Calculated properties

Ru$_{2}$ZnP (space group #123) by hybrid DFT (HSE06) → density of states within about 0.2 eV of the Fermi level 0.250 states/eV per atom, mean Fermi velocity 7.399 10⁵ m/s
yttrium orthoaluminate (space group #156) by GAM → formation energy -2.5 eV per atom; vs observed: YAlO3 (perovskite, Pnma): formation enthalpy = -1813.4 kJ/mol (298 K)
cubic perovskite cesium magnesium chloride by PET-OMAD-S (machine-learned potential) → volume 25 Å³ per atom
lead(II) oxide (space group #62), at 2 GPa by DFT (LDA) → volume 17 Å³ per atom; vs observed: PbO (P4/nmm) at ambient pressure: volume = 19.68 Å³/atom (77 K, diffraction)
CdZn$_{3}$Se$_{2}$Te$_{2}$ (space group #8) by PBEsol+D3(BJ) → formation energy -0.4 eV per atom
CsTaOI$_{3}$Br (space group #1) by HSE06+D3(BJ) → electron effective mass 1.10 electron masses
α-germanium telluride (space group #160) by AM05 → lowest optical phonon at the zone centre (negative if imaginary) 77.87 cm⁻¹
zinc-blende boron nitride, -0.5% biaxial strain in the (111) plane by GFN1-xTB (tight binding) → energy relative to the unstrained cell 0.963 meV/atom, mean in-plane stress, positive in tension -5.347 GPa
Sr$_{2}$BiNbO$_{6}$ (space group #12) by DD-RSH-CAM → theoretical band gap 3.6 eV
ScPdZnSn (space group #216) by optB86b-vdW → volume 18 Å³ per atom
La2TeSeO6F2 (space group P1) by hybrid DFT (HSE06) → theoretical band gap 5.4 eV
LaPd$_{2}$B$_{2}$C (space group #139) by DFT (r2SCAN) → resistivity times mean free path, ρλ (along c) 18.95 10⁻¹⁶ Ω m²